Calculated properties

1. Cu₂CdSiTeSe₃ [Cm]: r²SCAN+rVV10 volume per atom 23.4 Å³/atom
2. Hf2TcAl [Fm-3m]: linear response in r²SCAN EPC constant λ 0.28
3. (211) Zr₂WSi₂ surface [P4/mbm]: DFT (r2SCAN) surface energy γ 2.21 J/m^2
4. (111) Fe₂Be surface [I4/mcm]: DFT (r2SCAN) surface energy γ 2.69 J/m^2
5. 4H-tin disulfide [P6₃mc]: Boltzmann equation in r²SCAN+rVV10 off-diagonal share of the lattice thermal conductivity at 300 K from r2SCAN Boltzmann transport 0.87 %, max/min LTC anisotropy at 300 K (DFT-r2SCAN + BTE) 8.61, r2SCAN BTE phonon thermal conductivity κ_ph in the direction of poorest heat conduction at 300 K 1.85 W/m·K, average phonon broadening relative to mode frequency at 300 K from the BTE with the r2SCAN functional 1.85 %, Tr(κ_L)/3 at 300 K from DFT (r2SCAN) and the Boltzmann transport equation 11.22 W/m·K, direction-averaged lattice thermal conductivity κ_L for 20 nm grains at 300 K from dispersion-corrected r2SCAN 3.49 W/m·K; vs expt.: SnS2 (P-3m1): thermal conductivity = 3.45 W/(m K) (nanostructure, 16 nm, in the basal plane, 295 K, microfabricated thermoelectric measurement platform)
6. L12 Ni₃Ge: DFT (r2SCAN) magnetic moment per atom 0.00 μB per atom
7. Ca₄GdBi₃ [P-6c2]: DFT (r2SCAN) compression modulus 40 GPa
8. TiMoN2 [P-6m2], no spin: r²SCANh volume per atom 9.6 Å³/atom
9. CdAlBiTe [R3m]: Boltzmann equation in r²SCAN+rVV10 off-diagonal share of the lattice thermal conductivity at 300 K from r2SCAN Boltzmann transport 1.00 %, lattice thermal conductivity anisotropy κ_max/κ_min at 300 K (dispersion-corrected r2SCAN) 1.13, vdW-corrected r2SCAN phonon thermal conductivity κ_ph in the direction of poorest heat conduction at 300 K 5.76 W/m·K, r2SCAN+vdW average phonon linewidth-to-frequency ratio at 300 K 1.1 %, Tr(κ_L)/3 at 300 K from DFT (r2SCAN) and the Boltzmann transport equation 6.25 W/m·K
10. BaSbO₂Br [Cmcm]: G0W0@r²SCAN hole complexity factor (G0W0) 2.8, G0W0 hole effective mass along the lightest direction 1.49 m_0, G0W0 hole effective mass along the heaviest direction 49.04 m_0, assured Fermi surface complexity factor for holes from G0W0 2.8, assured G0W0 hole DOS effective mass 5.58 m_0
11. LiBa2Ag3Bi4 [P-4m2]: r²SCAN, with independent particles film extinction coefficient at 365 nm 2.47, film RI at 365 nm 2.37
12. Zn₂Mo₃O₈ [P6₃mc]: Boltzmann equation in r²SCAN+U wave-like tunneling fraction of the lattice thermal conductivity at 300 K from the Boltzmann transport equation with r2SCAN+U 3.37 %, ratio of κ_ph along the most conductive direction to that along the least conductive (300 K, Boltzmann equation, r²SCAN+U) 1.60, κ_lat along the lowest-conductivity axis (T = 300 K, BTE, r²SCAN+U) 7.12 W/m·K, average phonon linewidth-to-frequency ratio at 300 K from the Boltzmann transport equation with r2SCAN+U 1.29 %, κ_l,avg at T = 300 K from r²SCAN+U 9.90 W/m·K
13. HgSiN₂ [Pna2₁]: AMSET without the carriers' screening of phonons (r²SCAN's bands fitted to HSE06's, with spin-orbit coupling) ratio of POP to total scattering rate for electrons in the pristine crystal at T = 900 K 99 %, thermoelectric power factor (PF) anisotropy ratio, best/worst axis, with electron doping optimised for the best axis (AMSET, T = 900 K) 1.7, AMSET power factor at 900 K and optimal electron doping along the most favourable axis 4.7 μW/(cm K²), electrical conductivity at an electron concentration of 10¹⁹ cm⁻³ and 900 K (AMSET) 26 S/cm, μ_n from AMSET at 900 K and 10¹⁹ electrons/cm³ 16 cm²/Vs
14. Mg₄AuHg [Pmc2₁]: DFT (r2SCAN) magnetic moment per atom 0.00 μB per atom
15. Ni₅(SO₃)₄Br₂ [P-1]: r²SCAN+U magnetic moment per atom 0.00 μB per atom
16. lithium triniobate [P2₁/c]: Boltzmann equation in r²SCAN off-diagonal share of the lattice thermal conductivity at 300 K from r2SCAN Boltzmann transport 25.37 %, max/min LTC anisotropy at 300 K (DFT-r2SCAN + BTE) 1.59, r2SCAN BTE phonon thermal conductivity κ_ph in the direction of poorest heat conduction at 300 K 2.15 W/m·K, average phonon broadening relative to mode frequency at 300 K from the BTE with the r2SCAN functional 3.48 %, orientationally averaged κ_lat at 300 K from r2SCAN 2.7 W/m·K